Simulation summary

PET-OMAD-S+D3(BJ) (machine-learned potential) gives Nb$_{2}$O$_{5}$ [P-1] a volume per atom of 12.5 A^3/atom. Experiment gives Nb2O5 (C2/c) a volume of 11.91 Å³/atom (diffraction). LDA predicts that SiP [P6$_{3}$mc] (remark: doubtful: it includes the strain energy of another functional's geometry) has an energy relative to the Cmc21 phase of 125.8 meV/atom. PBEsol gives double perovskite RuLa$_{2}$LiO$_{6}$ ((001)-plane biaxial strain: -2.4%) a largest local magnetic moment (spin contribution) of 1.852 μB, a median optical transition energy of 5.971 eV, an energy relative to the unstrained structure of 8.581 meV/atom and an average in-plane normal stress (+ tensile, − compressive) of -4.606 GPa. As measured, unstrained RuLa2LiO6 (P21/c) has an ordered moment of 2.2 μB (for Ru, give or take 0.2, by neutron diffraction). r²SCAN predicts that Sn$_{2}$ZnMgO$_{6}$ [R3] (constrained to the ZnCdSn$_{2}$O$_{6}$ lattice) has an effective mass of electrons of 0.24 m_e. DD-RSH-CAM predicts that Rb2LiBiF6 [Fm-3m] has a calculated band-gap energy of 9.22 eV. r2SCAN+rVV10 gives In$_{4}$CuCo$_{3}$ [P3m1] (remark: doubtful) a DOS near E$_{F}$ (about ±0.2 eV) of 0.708 states/eV per atom and a degree of spin polarisation around E$_{F}$ of -57.05 %. PBEsol gives TiZr$_{7}$Si$_{8}$ [Cm] a calculated band-gap energy of 0.00 eV. r²SCAN predicts that Ruddlesden-Popper Ba2ZrO4 [I4/mmm] has a threshold energy for strong absorption (10 per micrometer) of 4.669 eV, a R(589 nm) of 12.73 %, a n at 589 nm of 2.110, an extinction coefficient at 589 nm of 0.000, a n at 193 nm of 2.312 and an extinction coefficient at 193 nm of 1.033.